Task: estimate the r2SCAN+rVV10 result for O8 Pa3 Tl1 [R-3m].
Answer: atomic volume 14.9 A^3/atom

Task: estimate the r2SCAN meta-GGA result for F6 Mg1 O6 Rb4 W2 [R-3m].
Answer: atomic volume 15.1 A^3/atom

Q: What does r2SCAN meta-GGA give for As5 Ga2 In4 Sb1 [Pmm2]?
A: The atomic volume is 27.5 A^3/atom.

Q: What does r2SCAN meta-GGA give for Ti3WC4 [Cmmm]?
A: The atomic volume is 10.1 A^3/atom.

Q: What does HSE06 hybrid DFT give for B3 Ba3 F1 O9 Zn2 [Pnma]?
A: The atomic volume is 14.5 A^3/atom.

Task: estimate the r2SCAN meta-GGA result for Au2 N1 Ta2 [P-3m1].
Answer: atomic volume 15.3 A^3/atom

Q: What does r2SCAN+rVV10 give for Se1 Zr2 [Pnnm]?
A: The atomic volume is 20.1 A^3/atom.
In the lab, Se1 Zr2 (Pnnm) shows a volume of 19.98 Å³/atom (diffraction).

Q: What does r2SCAN meta-GGA give for C5 Cr1 Ta5 W1 [Cm]?
A: The atomic volume is 12.2 A^3/atom.

Task: estimate the r2SCAN+rVV10 result for Ag16In15CmSe16S16 [P2].
Answer: atomic volume 25.9 A^3/atom

Task: estimate the r2SCAN meta-GGA result for Ge2 Mg1 O12 W3 [R-3c].
Answer: atomic volume 15.5 A^3/atom

Q: What does r2SCAN meta-GGA give for Li9W11N20 [C2/m]?
A: The atomic volume is 9.5 A^3/atom.

Q: What does r2SCAN meta-GGA give for S12 V7 [C2/m]?
A: The atomic volume is 21.4 A^3/atom.

Task: estimate the r2SCAN meta-GGA result for Ba7 Nb4 O24 Rb1 Sc4 [P-43m].
Answer: atomic volume 14.0 A^3/atom

Task: estimate the r2SCAN meta-GGA result for Ag7 F4 Pd1 [P2/m].
Answer: atomic volume 14.7 A^3/atom

Task: estimate the HSE06 hybrid DFT result for Cu2 Ni1 Sn1 [Pmn21].
Answer: atomic volume 13.6 A^3/atom
In the lab, Cu2 Ni1 Sn1 (Fm-3m) shows a volume of 13.26 Å³/atom (diffraction).

Q: What does r2SCAN meta-GGA give for HfZr2Si4Se [I-4m2]?
A: The atomic volume is 17.5 A^3/atom.

Q: What does r2SCAN meta-GGA give for Ag2 Be1 S4 Sn1 [I-42m]?
A: The atomic volume is 21.1 A^3/atom.

Q: What does r2SCAN+rVV10 give for NaInGeSe4 [Pnma]?
A: The atomic volume is 27.0 A^3/atom.

Q: What does r2SCAN meta-GGA give for Cs2InAlF6 [Fm-3m]?
A: The atomic volume is 18.3 A^3/atom.

Task: estimate the r2SCAN meta-GGA result for vanadium(V) oxide (V2O5) [Pnma].
Answer: atomic volume 12.8 A^3/atom
When V2O5 (Pmmn) is measured, the volume is 12.65 Å³/atom (diffraction).

Task: estimate the HSE06 hybrid DFT result for La2 O5 Sr2 [Cmce].
Answer: atomic volume 15.9 A^3/atom

Task: estimate the r2SCAN meta-GGA result for MoGaGe [Pnma].
Answer: atomic volume 16.0 A^3/atom

Q: What does r2SCAN meta-GGA give for Al2 Mo1 [P6222]?
A: The atomic volume is 15.2 A^3/atom.

Task: estimate the r2SCAN meta-GGA result for Mo2 N1 Pt1 [P63/mmc].
Answer: atomic volume 12.7 A^3/atom

Q: What does r2SCAN+rVV10 give for Bi2 K3 Li5 [P-3m1]?
A: The atomic volume is 34.2 A^3/atom.

Task: estimate the r2SCAN meta-GGA result for B6 Ga5 O18 Sc1 [P-3].
Answer: atomic volume 8.8 A^3/atom

Q: What does r2SCAN meta-GGA give for GdGaAl22Ge6O48 [P1]?
A: The atomic volume is 10.0 A^3/atom.

Q: What does r2SCAN meta-GGA give for As25 Ba1 S10 Sc35 [Pmmm]?
A: The atomic volume is 20.3 A^3/atom.

Task: estimate the r2SCAN meta-GGA result for Ag3 Pt4 V1 [R-3m].
Answer: atomic volume 15.8 A^3/atom

Task: estimate the r2SCAN+rVV10 result for Li11 Rb1 S16 Sb3 Ta1 [P-1].
Answer: atomic volume 23.0 A^3/atom

Task: estimate the r2SCAN meta-GGA result for aluminium phosphide (AlP) [P63].
Answer: atomic volume 21.2 A^3/atom

Task: estimate the optB86b-vdW result for Dy15Mg2I16Cl31 [P1].
Answer: atomic volume 33.6 A^3/atom